CoCu₂Sc₃ (P4/mmm) was studied in vdW-DF-C09, where its density of states within about 0.2 eV of the Fermi level equals 0.733 states/eV per atom and its largest spin moment on one atom equals 0.447 μB.

Within DFT-PBEsol, Cu₂Pd₃W (P4/mmm) ((001) plane strained biaxially by +1%) is found to have a density of states within about 0.2 eV of the Fermi level of 0.561 states/eV per atom, an energy relative to the unstrained cell of 1.552 meV/atom and a mean in-plane stress, positive in tension of 1.652 GPa.

When B2Fe (P6/mmm) is measured, the volume is 8.12 Å³/atom (diffraction). B₂Fe (P6/mmm) was studied in MACE-MPA-0 (machine-learned potential), where its volume equals 7.1 Å³/atom.

Within PBEsol+SOC, HfIrMnRh (F4̄3m) is found to have a density of states within about 0.2 eV of the Fermi level of 0.336 states/eV per atom, a largest spin moment on one atom of 3.812 μB and a largest orbital moment on one atom, in size of 0.042 μB.

Within HSEsol, Ga₅InSe₃Te₃ (Cm) (at 1.5 GPa) is found to have a calculated smallest direct gap of 1.446 eV.

Within DFT (r2SCAN), NbRu₃Sn₂V (R3m) is found to have a formation energy of -0.32 eV/atom.

Within hybrid DFT (HSE06), LaPtPO (P4/nmm) is found to have a calculated band gap of 0.00 eV.

Within MS0, CsFeMnO₆ (P3̄1m) (remark: not the ground state; doubtful: it includes the strain energy of another functional's geometry) is found to have a formation energy of -1.37 eV/atom.